Calculated properties

| formula | space group | system | functional | remark | result | experiment |
|---|---|---|---|---|---|---|
| cubic Ba$_{2}$TiSnO$_{6}$ | Fm$\bar{3}$m | - | r2SCAN | - | calculated energy gap 3.4 eV | - |
| trigonal Cd$_{4}$Ti$_{8}$N$_{7}$ | P$\bar{3}$m1 | - | PBEsol | - | magnetic moment per atom 0.0 μ_B/atom | - |
| hexagonal Pt$_{5}$Al$_{6}$O$_{12}$ | P$\bar{6}$2m | (11$\bar{2}$2)-oriented surface | r2SCAN | - | surface formation energy 1.7 J/m^2 | - |
| rhombohedral BaNbReO$_{7}$ | R$\bar{3}$ | - | r2SCAN | - | ρ 5.64 g/cm3; energy above the convex hull of competing phases 45 meV/atom; cohesive energy 6.16 eV atom⁻¹ | - |
| IrSn4 | P3121 | no spin | r2SCAN | - | formation energy per atom -0.2 eV atom⁻¹ | - |
| NaMgAs | P4/nmm | - | r2SCAN | - | average volume per atom 23 Å3/atom | volume 23.18 Å³/atom (diffraction) |
| orthorhombic Ag$_{2}$Ta$_{3}$Se$_{6}$ | Cmc2$_{1}$ | spin-unpolarized | r2SCAN | - | average volume per atom 22 Å3/atom | - |
| tetragonal Li$_{2}$CaAl$_{4}$Te$_{8}$ | P$\bar{4}$ | - | HSE06 | - | calculated energy gap 2.7 eV | - |
| hexagonal Gd$_{2}$Fe$_{2}$I | P6$_{3}$/mmc | - | r2SCAN | the magnetic order is undecided | largest local moment 7.36 Bohr magnetons; saturation magnetisation μ_0M_s 1.10 T; spin polarization ratio at the Fermi energy (absolute value) 48 %; lowest energy among non-FM spin configurations, referenced to FM -142 meV per magnetic atom | - |
| Cu2Al | I4/mmm | - | r2SCAN | - | formation energy per atom -0.2 eV atom⁻¹ | Cu2Al (phase not stated): formation enthalpy -16.5 kcal/mol (298 K) |
| TlIn18Sb5S36 | Pm | - | HSEsol | - | calculated energy gap 2.0 eV | - |
| triclinic Cs$_{4}$Sb$_{4}$TeS$_{7}$ | P$\bar{1}$ | - | r2SCAN+rVV10 | - | magnetic moment per atom 0.0 μ_B/atom | - |
| cubic CsSnCl$_{3}$ | - | - | r2SCAN+rVV10 | - | magnetic moment per atom 0.0 μ_B/atom | - |
| PtIn | C2/m | (40-1) surface | r2SCAN | - | surface formation energy 1.1 J/m^2 | - |
| orthorhombic Pd$_{5}$Au$_{4}$Al | Cmmm | - | PBEsol | - | ρ 14.53 g/cm3; energy above the convex hull of competing phases 22 meV/atom; DOS at the Fermi level 0.66 per eV per atom | - |
| rhombohedral Ti$_{3}$Os$_{2}$C$_{2}$ | R$\bar{3}$m | (0001)-oriented surface | r2SCAN | - | WF 4.8 eV | - |
| BeHgTe2 | I-42d | (102) surface | r2SCAN+rVV10 | - | surface formation energy 0.4 J/m^2 | - |
| rhombohedral Ta$_{3}$C$_{2}$ | R$\bar{3}$ | - | r2SCAN | - | average volume per atom 13 Å3/atom | - |
| orthorhombic Ti$_{3}$BO | Pmn2$_{1}$ | (011)-oriented surface | r2SCAN | - | surface formation energy 2.5 J/m^2 | - |
| orthorhombic LiYb$_{2}$YSeS$_{3}$ | Pnma | - | r2SCAN | - | average volume per atom 22 Å3/atom | - |
| monoclinic ScOF | C2/m | (100)-oriented surface | r2SCAN+rVV10 | - | surface formation energy 0.3 J/m^2 | - |
| orthorhombic LuSc$_{2}$Ge$_{3}$ | Cmcm | (113)-oriented surface | r2SCAN | - | surface formation energy 1.1 J/m^2 | - |
| Mn3Al2B4 | Immm | - | r2SCAN | - | ρ 5.03 g/cm3; cohesive energy 4.93 eV atom⁻¹; DOS at the Fermi level 0.328 per eV per atom | - |
| rhombohedral Rb$_{2}$PbTiO$_{4}$ | R3m | - | r2SCAN | - | magnetic moment per atom 0.0 μ_B/atom | - |